Q: What does HSE06 hybrid DFT give for a (0 0 1) slab of trirutile cobalt tantalate (18.0 Å thin film)?
A: The EA is 3.61 eV.

Q: What does DFT (PBEsol) give for the (001) surface of ScAlN2 (space group I41/amd) (6.3 Å film)?
A: The EA is 2.41 eV.

Q: What does HSE06+D3(BJ) give for a (1 0 1) slab of tetragonal bismuth oxysulfide (Bi₂O₂S) (space group I4/mmm, no. 139) (10.9 Å thin film)?
A: The EA is 2.79 eV.

Task: estimate the DFT (PBEsol) result for the (100) surface of InGaAlAs3 (space group Imm2) (4.1 Å film).
Answer: EA 3.76 eV

Q: What does r²SCAN+D3(BJ) give for a 2D sheet of rhombohedral indium monotelluride (InTe) (space group R3m, no. 160) (2 layers thick) (remark: doubtful)?
A: The EA is 4.00 eV.

Q: What does WC give for a (11-20) slab of trigonal Cd₂ZnSeTe₂ (space group P3m1, no. 156) (6.6 Å thin film)?
A: The EA is 3.59 eV.

In experiments on AlN (P63mc), the electron affinity is 1.9 eV.
Q: What does HSE06@PBE give for a (10-10) slab of aluminum nitride (AlN) (8.1 Å thin film)?
A: The EA is 2.73 eV.

In experiments on SnTe (Fm-3m), the electron affinity is 4.2 eV (8e+20 carriers per cm³, from Al-Al2O3-SnTe junction, tunnelling).
Task: estimate the revPBE result for a (0 0 1) slab of rocksalt tin(II) telluride (6.3 Å thin film).
Answer: EA 3.13 eV

Experimentally, SiO2 (amorphous) has an electron affinity of 0.9 eV (298 K).
Q: What does PBE+D3 give for the (110) surface of stishovite (SiO2) (space group P42/mnm) (6.0 Å film)?
A: The EA is 4.11 eV.

Q: What does PBE0@PBE give for a (1 0 0) slab of orthorhombic Ga₃As₂Sb (space group Imm2, no. 44) (8.3 Å thin film)?
A: The EA is 3.35 eV.

Task: estimate the DFT (PBEsol) result for a 2D sheet of BiSbSeTe₂ (remark: doubtful).
Answer: EA 4.50 eV

Task: estimate the rev-vdW-DF2 result for a 2D sheet of rhombohedral GeBiSbTe₄ (space group R3m, no. 160) (1L) (remark: doubtful).
Answer: EA 5.01 eV

When HfO2 (phase not stated) is measured, the electron affinity is 2.7 eV.
Q: What does HSE06@PBE give for the (001) surface of rutile HfO2 (space group P42/mnm) (11.2 Å film)?
A: The EA is 1.64 eV.

Q: What does DFT (PBEsol) give for a (11-20) slab of rhombohedral LaAgF₄ (space group R-3m, no. 166) (8.3 Å thin film)?
A: The EA is 2.85 eV.

Experimentally, WS2 (R3m) has an electron affinity of 3.62 eV (film, 1 layer, inverse photoemission with UPS).
Q: What does HSE06 hybrid DFT give for a 2D sheet of hexagonal tungsten disulfide (WS₂) (space group P6₃/mmc, no. 194) (1L)?
A: The EA is 3.60 eV.

Q: What does DFT (PBEsol) give for a (0 1 0) slab of orthorhombic In₂AlAs₂Sb (space group Imm2, no. 44) (8.7 Å thin film)?
A: The EA is 4.03 eV.

Task: estimate the DFT (PBE) result for the (11-20) surface of YAlN2 (space group P3m1) (3.5 Å film).
Answer: EA 1.77 eV

Q: What does DFT (PBEsol) give for a (110) film of HgS (about 12 Å thick, with Se for the outermost S)?
A: The EA is 4.97 eV.

Task: estimate the DFT-LDA result for a 2D sheet of orthorhombic WMoSSe₃ (space group Pmn2₁, no. 31) (3 layers thick) (remark: doubtful).
Answer: EA 3.99 eV

Task: estimate the vdW-DF result for a (1 1 0) slab of double perovskite Ba₂CaMoO₆ (12.0 Å thin film).
Answer: EA 2.79 eV

Task: estimate the r2SCAN meta-GGA result for a (0 0 1) slab of monoclinic aluminum tantalate (AlTaO₄) (space group C2/m, no. 12) (18.6 Å thin film).
Answer: EA 2.90 eV

Task: estimate the PBE+D3 result for a 2D sheet of rhombohedral BiSbSTe₂ (space group R3m, no. 160) (2 layers thick) (remark: doubtful).
Answer: EA 4.40 eV

Task: estimate the PBEsol+D3(BJ) result for a 2D sheet of trigonal SiSSe (space group P3m1, no. 156) (2 layers thick) (remark: doubtful).
Answer: EA 5.59 eV

Measurements on CdTe (F-43m) find an electron affinity of 4.28 eV.
Q: What does PBE+D3(BJ) give for a (10-10) slab of cinnabar-type cadmium telluride (17.0 Å thin film)?
A: The EA is 4.00 eV.

Q: What does PW91 give for a sheet of Sc3Sb2AsSe3Te6 (remark: doubtful)?
A: The EA is 5.06 eV.

Task: estimate the PBE0@PBE result for a sheet of BiSbTe3 (space group R3m) (1 layer) (remark: doubtful).
Answer: EA 3.78 eV

Q: What does PBE+D3(BJ) give for a 2D sheet of monoclinic Bi₂SeS₂ (space group Pm, no. 6) (2 layers thick) (remark: doubtful)?
A: The EA is 5.45 eV.

Q: What does DFT (PBEsol) give for a neutral Se_Cd center (site 2 of 2) in a sheet of Cd₂AsPSe₆ (supercell of 30 atoms) (remark: doubtful)?
A: The EA is 4.87 eV.

Task: estimate the WC result for a 2D sheet of CaBiS₂F.
Answer: EA 4.40 eV

Q: What does DFT (PBEsol) give for a (1 0 0) slab of monoclinic ordered Sn₀.₅Si₀.₅O₂ (space group C2, no. 5) (10.0 Å thin film)?
A: The EA is 6.60 eV.

Task: estimate the DFT (PBEsol) result for a (0 0 1) slab of perovskite gadolinium scandate (5.4 Å thin film).
Answer: EA 2.91 eV

Task: estimate the HSE06@PBE result for a (11-20) slab of rhombohedral InAlO₃ (space group R3c, no. 161) (10.3 Å thin film).
Answer: EA 4.47 eV